DFT results

According to GGA-PBE, Hf₂ZrSn₃N₈ (space group C2/m, #12) has an excess enthalpy over a mechanical mixture of R3̄m Hf₃Sn₃N₈ and R3̄m Zr₃Sn₃N₈ of 1.340 meV per atom.
At the GGA-PBEsol level, a selenium-on-chlorine substitution (Se_Cl) in Na₂HCl (space group R3̄m, #166) (in-plane biaxial strain of -0.8%, (0001) orientation (pseudocubic {111}), 1-in-7 substitution) shows a theoretical widest DOS gap near the Fermi level EF of 3.413 eV and a theoretical gap between the highest occupied and lowest unoccupied levels of 0.000 eV.
According to r²SCAN+D3(BJ), an isolated sheet of WSSe (space group Cm, #8) (3-layer slab) has a theoretical minimum direct band gap of 1.716 eV. In experiments on WSSe (alloy, P63/mmc), the optical gap is 1.77 eV (1 layer, micro-photoluminescence peak).
According to rigid-ion Morse (force field), ZrSn₃O₈ (space group R3̄, #148) has an incompressibility of 242 GPa.
At the GGA-PBEsol level, a neutral Al-on-Au antisite in AuCuAl4 (space group I422) (24-atom cell, from the pure elements) shows a defect formation energy of 1.02 eV.
According to GGA-PBEsol, orthorhombic Ca₃NAs has a ΔEf of -1.18 eV/atom.
At the GGA-PBEsol level, the (10-11) surface of Ti3O2 (space group R-3c) (6.3 Å film) shows an average distance from each atom to its closest neighbor of 1.984 Å, a separation of the film's two opposite outermost atomic planes of 5.213 Å and a shortest interatomic contact of 1.898 Å.
According to GGA-PBE, a neutral missing arsenic atom (v_As) (next to 6 Te) in ordered AsSbSe₀.₅Te₂.₅ (space group Cm, #8) (30 atoms per supercell, pure elements as reference) has a defect formation energy of 1.00 eV.
According to GGA-PBEsol, Li2FeCl4 (space group Cmmm) has a largest local magnetic moment (spin contribution) of 3.431 μ_B.
According to GGA-PBEsol, a silicon-on-indium substitution (Si_In) in Cu₂InScO₄ (space group P2/m, #10) (site fraction 1/4) has an energy of substitution of -1.39 eV.
At the GGA-PBEsol level, a neutral missing aluminum atom (v_Al) in copper(II) aluminate spinel (simulation box of 28 atoms) shows a mean outward relaxation of the nearest neighbours around the defect of 0.184 Å and a max. displacement of host atoms of 0.209 Å.
At the r²SCAN level, a neutral Si vacancy (site 2 of 3) in SiO2 (space group C2) (24-atom cell) shows a total magnetization of the cell of 4 μ_B and a largest local magnetic moment (spin contribution) of 0.541 μ_B.
According to GGA-PBE, a sheet of ScFeCl6 has an average distance from each atom to its closest neighbor of 2.422 Å, a vertical distance between the top and bottom atoms of 2.808 Å, a lattice parameter a of 6.333 Å, an average bond length from Sc to its 6 closest atoms of 2.501 Å and an average bond length from Fe to its 6 closest atoms of 2.411 Å.
At the GGA-PBEsol level, ScInGa₂O₆ (space group P3̄m1, #164) shows an electron effective mass of 0.30 m₀.
According to SevenNet-l3i5 (machine-learned potential), Rb₂Mg₈YLuSb₈ (space group C2/m, #12) has a polycrystalline shear modulus in the Voigt-Reuss-Hill approximation of 17.37 GPa, a VRH Young's modulus of 45.11 GPa, a highest Γ-point phonon frequency of the simulation cell of 237.0 cm⁻¹, an excess enthalpy over a mechanical mixture of P2/m RbMg₄LuSb₄ and P2/m RbMg₄YSb₄ of 0.015 meV per atom, a Poisson's ratio (Voigt–Reuss–Hill average) of 0.299 and a longitudinal sound velocity vl (polycrystalline) of 3.704 km/s.
According to r²SCAN, ordered Al₀.₇₅Ga₀.₂₅As (space group Pm3̄m, #221) has an incompressibility of 87 GPa.
At the PBEsol0 level, a neutral missing oxygen atom (v_O) (next to 1 Ge and 2 Sn) in ordered Sn₀.₅Si₀.₂₅Ge₀.₂₅O₂ (space group Immm, #71) (simulation box of 24 atoms) shows a theoretical gap between the highest occupied and lowest unoccupied levels of 1.915 eV.
According to MACE-MPA-0+D3(BJ) (machine-learned potential), an isolated sheet of diarsenic triselenide (space group P2₁/c, #14) (1 monolayer) has an energy of cleavage of 0.33 J m⁻².
At the PBE+D3(BJ) level, SnO (space group Pmn21) shows a volume of 18.5 Å3/atom. Measurements on SnO (P4/nmm) find a volume of 18.13 Å³/atom (296 K, diffraction).
At the rVV10 level, an isolated sheet of MoSTe (space group Cm, #8) (3-layer slab) shows a theoretical bandgap energy of 0.44 eV.
At the PBE+D3 level, In3Sb3SeTe2S6 (space group Cm) (remark: doubtful: the gap is so narrow that the bands may be inverted) shows a reciprocal of the direction-averaged inverse hole effective mass of 0.500 m₀.
At the DFT-LDA level, a tin-on-aluminum substitution (Sn_Al) (4-fold site) in Al₂CS (space group P3m1, #156) (site fraction 1/18) (remark: doubtful: it includes the strain energy of another functional's geometry) shows an energy of substitution of 3.73 eV.
According to MACE-MPA-0 (machine-learned potential), CoCuSi₂ (space group Pmn2₁, #31) has a volume of 12.5 Å3/atom.
According to GGA-PBEsol, the (110) surface of columbium carbide (space group F4̄3m, #216) (10.2 Å thin film) has an average distance from each atom to its closest neighbor of 2.037 Å, a separation of the film's two opposite outermost atomic planes of 8.537 Å and a shortest interatomic contact of 2.006 Å.